With DFT (PBEsol), we obtain for the (010) surface of WP2 (Cmc21) (5.6 Å film) an average DOS within approximately ±0.2 eV of the Fermi level of 0.802 states/eV per atom.
Calculations on CoNi2Si6 (I4/mmm) with DFT (PBEsol) yield an average DOS within approximately ±0.2 eV of the Fermi level of 0.167 states/eV per atom.
With DFT (PBE), we obtain for the HfWO4(100) surface (P-1, no. 2) (15.0 Å thin film) an average DOS within approximately ±0.2 eV of the Fermi level of 0.318 states/eV per atom.
Calculations on a free-standing 2D crystal of Cu2STe (P4mm, no. 99) (1L) with PBE+D3(BJ) yield an average DOS within approximately ±0.2 eV of the Fermi level of 0.515 states/eV per atom.
Calculations on the NiCu2(001) surface (I4/mmm, no. 139) (21.1 Å thin film) with PW91 (remark: doubtful) yield an average DOS within approximately ±0.2 eV of the Fermi level of 0.708 states/eV per atom.
Calculations on the MoPt2-type VNi2(001) surface (15.0 Å thin film) with DFT (PBEsol) yield an average DOS within approximately ±0.2 eV of the Fermi level of 1.093 states/eV per atom.
Calculations on the β-diniobium nitride(11-20) surface (7.8 Å thin film) with DFT (PBE) yield an average DOS within approximately ±0.2 eV of the Fermi level of 0.681 states/eV per atom.
Calculations on TiMoN2 (P-3m1, no. 164) with DFT-LDA yield an average DOS within approximately ±0.2 eV of the Fermi level of 0.260 states/eV per atom.
With PBE+D3(BJ), we obtain for a sheet of CuSe (P4/nmm) (1 layer) an average DOS within approximately ±0.2 eV of the Fermi level of 0.595 states/eV per atom.
With DFT (r2SCAN), we obtain for the B1 yttrium antimonide(110) surface (13.0 Å thin film) an average DOS within approximately ±0.2 eV of the Fermi level of 0.212 states/eV per atom.
With DFT-LDA, we obtain for the (111) facet of nickel disilicide (NiSi2) (Fm-3m, no. 225) (15.5 Å thin film) an average DOS within approximately ±0.2 eV of the Fermi level of 0.324 states/eV per atom.
With PW91, we obtain for the (110) surface of B2 CoAl (Pm-3m) (10.0 Å film) an average DOS within approximately ±0.2 eV of the Fermi level of 0.588 states/eV per atom.
Calculations on the L11 NiCu(11-20) surface (7.4 Å thin film) with DFT (PBEsol) yield an average DOS within approximately ±0.2 eV of the Fermi level of 1.049 states/eV per atom, a spin polarization near the Fermi level of -58.34 % and a max. atomic spin moment m_s of 0.523 Bohr magnetons.
With DFT (PBEsol), we obtain for Nb2AsP (Imm2) an average DOS within approximately ±0.2 eV of the Fermi level of 0.168 states/eV per atom.
Calculations on the TiWNi4(100) surface (C2/m, no. 12) (15.7 Å thin film) with DFT (PBE) yield an average DOS within approximately ±0.2 eV of the Fermi level of 0.861 states/eV per atom.
Calculations on the tetragonal hafnium dihydride(100) surface (6.9 Å thin film) with DFT (r2SCAN) yield an average DOS within approximately ±0.2 eV of the Fermi level of 0.305 states/eV per atom.
With DFT (PBEsol), we obtain for the δ-dinickel silicide(010) surface (3.7 Å thin film) an average DOS within approximately ±0.2 eV of the Fermi level of 0.955 states/eV per atom.
Calculations on the Ti4AgCu(110) surface (P4/mmm, no. 123) (6.2 Å thin film) with DFT (r2SCAN) yield an average DOS within approximately ±0.2 eV of the Fermi level of 1.600 states/eV per atom.
Calculations on the NbMnP(010) surface (Pnma, no. 62) (7.1 Å thin film) with LDA (VWN) yield an average DOS within approximately ±0.2 eV of the Fermi level of 0.950 states/eV per atom, a spin polarization near the Fermi level of -19.34 % and a max. atomic spin moment m_s of 2.493 Bohr magnetons.
With DFT (r2SCAN), we obtain for the Pd2GeSi(010) surface (Pmc21, no. 26) (18.8 Å thin film) an average DOS within approximately ±0.2 eV of the Fermi level of 0.357 states/eV per atom.
With DFT (PBEsol), we obtain for the Ni2GeSi(100) surface (P21, no. 4) (4.6 Å thin film) an average DOS within approximately ±0.2 eV of the Fermi level of 0.417 states/eV per atom.
Calculations on the CoPdSi2(100) surface (P21, no. 4) (9.3 Å thin film) with DFT (PBE) yield an average DOS within approximately ±0.2 eV of the Fermi level of 0.455 states/eV per atom.
With PW91, we obtain for TiVO4 (Cmmm, no. 65) an average DOS within approximately ±0.2 eV of the Fermi level of 0.494 states/eV per atom, a spin polarization near the Fermi level of 99.98 % and a max. atomic spin moment m_s of 0.958 Bohr magnetons.
Calculations on NaMnP (P4/nmm, no. 129) with DFT (PBE) yield an average DOS within approximately ±0.2 eV of the Fermi level of 0.552 states/eV per atom, a spin polarization near the Fermi level of -30.52 % and a max. atomic spin moment m_s of 1.523 Bohr magnetons. When it is measured, the ordered moment is 3.63 μB (powder, for Mn, 15 K, neutron diffraction).